Simulation summary

VS2, sheet
functional: PET-OMat-S (machine-learned potential)
remark: doubtful: it includes the strain energy of another functional's geometry
formation enthalpy: -0.89 eV per atom

In2SeS, sheet, two layers, turned 180°, Se over In
functional: DFT-LDA
remark: doubtful
ionisation energy: 6.22 eV

AgNaCl₂ (Pmmn), superlattice with a 2 + 2 repeat
functional: GGA-PBEsol
formation enthalpy: -1.13 eV per atom

SnTiSr₂O₆ (P4/mmm)
functional: DFT-LDA
remark: doubtful
effective mass of electrons: 0.61 m_e

KLaRu2O6 (P4/mmm)
functional: GGA-PBEsol
remark: doubtful
magnetization M: 0.06 μ_B/atom

Ge2SbBiSe5, sheet, two layers, parallel, Se over Se
functional: r2SCAN+rVV10
remark: doubtful
ionisation energy: 5.30 eV

Cd₂PCl, atomically thin sheet, bilayer, 0° twist, Cd atop Cd
functional: HSE
theoretical smallest valence-to-conduction band gap at the same k-point: 0.253 eV

WSSe, atomically thin sheet
functional: DFT-LDA
remark: doubtful
electron affinity (EA): 4.04 eV

Hf2GeSiO8 (I-4)
functional: MACE-MPA-0 (machine-learned potential)
formation enthalpy: -3.03 eV per atom

Al₂YSiGe (P3m1), superlattice with a 1 + 1 repeat
functional: GGA-PBEsol
volume: 20.0 Å3/atom

Ga₂CO (R3m)
functional: optB88-vdW
remark: doubtful: it includes the strain energy of another functional's geometry
formation enthalpy: -0.58 eV per atom

ordered Cd₀.₅Hg₀.₅S (P3m1)
functional: PET-OMat-S (machine-learned potential)
volume: 26.6 Å3/atom

Zr₂CN (P6̄m2), superlattice with a 2 + 2 repeat
functional: GGA-PBEsol
volume: 12.3 Å3/atom

IrNi (Pmmn), superlattice with a 2 + 2 repeat
functional: GGA-PBE
density: 16.23 g cm⁻³
nearest-neighbor distance averaged over all atoms: 2.528 Å
unit-cell parameter a: 2.687 Å
lattice constant b: 3.713 Å
lattice constant c: 5.144 Å
average distance from Ir to its 12 nearest neighbors: 2.636 Å

tungsten disulfide, atomically thin sheet, bilayer, 180° twist, S above a hollow site
functional: PBE+D3(BJ)
ionisation energy: 5.29 eV

WSeTe (P-6m2)
functional: PBE+D3(BJ)
unit-cell parameter a: 3.386 Å
lattice constant c: 13.28 Å
density: 9.838 g cm⁻³
nearest-neighbor distance averaged over all atoms: 2.633 Å
average distance from W to its 6 nearest neighbors: 2.633 Å

SnHfS₃Se (P3m1)
functional: HSE06@PBE
theoretical energy gap: 1.25 eV

Bi₂Se₂Te, atomically thin sheet, bilayer, 0° twist, Se atop Se
functional: PBE0@PBE
ionisation energy: 6.26 eV

Zr2TaTiSi4 (Pm), 2 + 2 superlattice
functional: GGA-PBEsol
volume: 16.1 Å3/atom

Mo₄WTa (Cmmm), superlattice with a 1 + 1 repeat
functional: rVV10
remark: doubtful: it includes the strain energy of another functional's geometry
formation enthalpy: -0.03 eV per atom

ordered Mg₀.₅Cd₀.₅O (P4̄m2)
functional: PBE+D3
remark: doubtful: it includes the strain energy of another functional's geometry
formation enthalpy: -1.76 eV per atom

InKOSe (Pmm2)
functional: GGA-PBEsol
volume: 25.4 Å3/atom

SnGeO4 (Cmmm), 1 + 1 superlattice
functional: HSE
theoretical energy gap: 2.88 eV

TaS2, sheet, two layers, parallel, S over S
functional: GGA-PBEsol
workfunction: 6.04 eV

SnCsICl₂ (P4/mmm)
functional: PET-MAD-S 1.6 (machine-learned potential)
elastic tensor component C44: 4.35 GPa
ω_max(Γ) of the simulation cell: 80.53 cm⁻¹

InSbSeTe₂, atomically thin sheet
functional: DFT-LDA
remark: doubtful
ionisation energy: 5.56 eV

Al₃PAs₂ (Imm2)
functional: GGA-PBEsol
volume: 22.0 Å3/atom

Ba2Ag2BiAs (P-3m1), 2 + 2 superlattice
functional: GGA-PBEsol
formation enthalpy: -0.71 eV per atom

ordered NiSe₀.₅S₀.₅ (P6̄m2), superlattice with a 1 + 1 repeat
functional: PET-OMat-S (machine-learned potential)
Debye temperature from elastic constants: 219.3 K

h-ScN (P63/mmc)
functional: PET-OMAD-S (machine-learned potential)
volume: 13.1 Å3/atom
observed: ScN (Fm-3m): volume 10.94 Å³/atom (diffraction)

Ir₂TiW (Pmm2)
functional: GGA-PBEsol
volume: 14.7 Å3/atom

WC-type tantalum nitride
functional: GGA-PBE
unit-cell parameter a: 2.952 Å
lattice constant c: 2.900 Å
density: 14.79 g cm⁻³
nearest-neighbor distance averaged over all atoms: 2.238 Å
average distance from N to its 6 nearest neighbors: 2.238 Å
observed: a = 2.94, c = 2.89 Å (single crystal, single-crystal XRD); TaN (phase not stated): density 14.4 g/cm³